With r²SCAN+D3(BJ), we obtain for a Nb atom occupying a W lattice site (Nb_W) (site 2 of 2) in Mo1 S2 Se2 W1 (P3m1, No. 156) (1 in 8) a lattice constant a of 3.246 Å, a lattice constant c of 25.23 Å, a mean distance from the doped site to its 6 nearest neighbours of 2.496 Å and a change in volume per atom of 0.146 %.
Calculations on HfNbC2 (P4/mmm) with PBE yield a lattice constant a of 3.227 Å, a lattice constant c of 4.553 Å, a density of 10.35 g/cm³, a mean distance to the nearest neighbour of 2.276 Å and a shortest distance between two atoms of 2.276 Å.
With PBEsol, we obtain for a B atom occupying a C lattice site (B_C) (next to 6 Nb) in C5 Nb2 Ta3 (R-3m, No. 166) (20% B) a lattice constant a of 3.161 Å, a lattice constant c of 38.73 Å, a mean distance from the doped site to its 6 nearest neighbours of 2.263 Å and a change in volume per atom of 1.700 %.
With PBEsol, we obtain for O substituting for C in NbMo2CN2 (P-6m2) (1 in 4) a lattice constant a of 2.893 Å, a lattice constant c of 8.490 Å, a mean distance from the doped site to its 6 nearest neighbours of 2.213 Å and a change in volume per atom of 0.332 %.
With r²SCAN+D3(BJ), we obtain for Sb substituting for S in NbWS2Se2 (P-6m2) (12.5% Sb) a lattice constant a of 3.304 Å, a lattice constant c of 12.92 Å, a mean distance from the doped site to its 3 nearest neighbours of 2.886 Å and a change in volume per atom of 2.391 %.
Calculations on a Ga atom occupying an Al lattice site (Ga_Al) (next to 4 As) in Al3 As3 In1 P1 (Pm, No. 6) (1 in 12) with PBEsol yield a lattice constant a of 6.645 Å, a lattice constant b of 4.029 Å, a lattice constant c of 6.985 Å, a mean distance from the doped site to its 4 nearest neighbours of 2.440 Å and a change in volume per atom of -0.029 %.
With r2SCAN, we obtain for Pd4AuAgSn4 (Pm) a lattice constant a of 5.642 Å, a lattice constant b of 4.498 Å, a lattice constant c of 7.703 Å and a β of the conventional cell of 90.52 °.
With PBEsol, we obtain for a Se atom occupying a P lattice site (Se_P) (next to 1 Al and 3 In) in Al2 As1 In1 P2 (P3m1, No. 156) (1 in 8) a lattice constant a of 4.025 Å, a lattice constant c of 9.872 Å, a mean distance from the doped site to its 4 nearest neighbours of 2.631 Å and a change in volume per atom of 0.936 %.
With r2SCAN, we obtain for Al2BP3 (P3m1) a lattice constant a of 3.653 Å and a lattice constant c of 9.123 Å.
In the lab, unstrained As2 Ni2 Sr1 (ThCr2Si2-type tetragonal, I4/mmm) shows a = 4.154, c = 10.29 Å (300 K). Calculations on As2 Ni2 Sr1 (I4/mmm, No. 139) (under +1.2% of biaxial strain in the (001) plane (on the ordered crystal's own axes)) with PBE yield a lattice constant a of 4.208 Å and a lattice constant c of 10.34 Å.
Calculations on a Sb atom occupying a S lattice site (Sb_S) (site 1 of 5) in Cd2 S5 Zn3 (R3m, No. 160) (20% Sb) with PBE yield a lattice constant a of 3.964 Å, a lattice constant c of 52.24 Å, a mean distance from the doped site to its 4 nearest neighbours of 2.792 Å and a change in volume per atom of 5.537 %.
Calculations on Hf1 O10 Zr4 (I4/m, No. 87) with PBEsol yield a lattice constant a of 8.000 Å, a lattice constant c of 5.059 Å, a density of 7.215 g/cm³, a mean distance to the nearest neighbour of 2.187 Å and a shortest distance between two atoms of 2.183 Å.
With PBE, we obtain for a Sb atom occupying a Zr lattice site (Sb_Zr) in F2 Se1 Zr1 (P4/mmm, No. 123) (1 in 8) a lattice constant a of 4.238 Å, a lattice constant c of 5.206 Å, a mean distance from the doped site to its 4 nearest neighbours of 2.266 Å and a change in volume per atom of 2.741 %.
With PBEsol, we obtain for Ge1 O4 Si1 (I4₁md, No. 109) a lattice constant a of 6.099 Å, a lattice constant c of 5.568 Å, a density of 5.283 g/cm³, a mean distance to the nearest neighbour of 1.788 Å and a mean distance from Ge to its 6 nearest neighbours of 1.877 Å.
Calculations on Zn2Sn2P3As (C2) (under -1% of biaxial strain in the (010) plane ({100} on the underlying tetragonal axes)) with PBEsol yield a lattice constant a of 12.60 Å, a lattice constant b of 5.731 Å and a lattice constant c of 5.624 Å.
With LDA, we obtain for a Sn atom occupying a Ge lattice site (Sn_Ge) in Ge1 Si1 W1 (Cmmm, No. 65) (25% Sn) a lattice constant a of 4.638 Å, a lattice constant b of 8.084 Å, a lattice constant c of 4.621 Å, a mean distance from the doped site to its 10 nearest neighbours of 2.712 Å and a change in volume per atom of 4.036 %.